1. willemite-II Si3N4 (space group I-43d): r2SCAN, harmonic lowest zone-center optical phonon frequency from r2SCAN (imaginary modes shown as negative) 291 1/cm, highest Γ-point phonon frequency without LO-TO splitting (r2SCAN) 943 1/cm, r2SCAN frequency of the softest cell-doubling mode (imaginary shown as negative) 185 1/cm, largest-magnitude imaginary frequency in the r2SCAN phonon spectrum (shown as negative, 0 if none) 0 1/cm, maximum phonon frequency (r2SCAN) 1102 1/cm, mean phonon wavenumber at the r²SCAN level 622 1/cm [experimental value: Si3N4 (P63/m): highest zone-centre phonon 1047 cm⁻¹ (Raman)]